crystal; symmetry; case; functional; result; experimental value
bcc K; -; -; SevenNet-0 (machine-learned potential); compression modulus 2 GPa; bulk modulus = 3.1 GPa (isothermal, static compression)
ordered W0.5Mo0.5O3; P4mm; biaxially strained by -1.5% in the (001) plane; PBEsol0; computed E_gap 1.88 eV; -
cubic GeTe; Fm-3m; -; MACE-MPA-0 (machine-learned potential); "polycrystalline longitudinal sound velocity 3.877 km s⁻¹; isotropic aggregate VS 2.294 km s⁻¹; Debye temperature from elastic constants 251.8 K"; "GeTe (R3m): longitudinal speed of sound = 3437 m/s, transverse speed of sound = 1.8 km/s (polycrystal, resonant ultrasound spectroscopy); GeTe (trigonal, distorted NaCl, R3m): Debye temperature = 205 K (calorimetric, three-dimensional Debye fit, 50 K to room temperature)"
VTi3O6; Cmmm; -; r²SCAN; highest spin moment of any atom 2.560 Bohr magnetons; -
Zn3Mg3SSe5; P3m1; -; HSE; computed E_gap 2.91 eV; -
Ga2NSb; P3m1; -; PET-MAD-S 1.6 (machine-learned potential); atomic volume 18.4 Å3/atom; -
Cu2TaYSi4; P4mm; biaxially strained by +2.4% in the (110) plane; GGA-PBE; "density of states within about 0.2 eV of the Fermi energy 0.278 states/eV per atom; strain-induced change in total energy 13.71 meV/atom; mean in-plane normal stress in the tension-positive convention 5.447 GPa"; -
LaLuSi2O7; C2; -; revPBE; computed Eg^dir 4.945 eV; -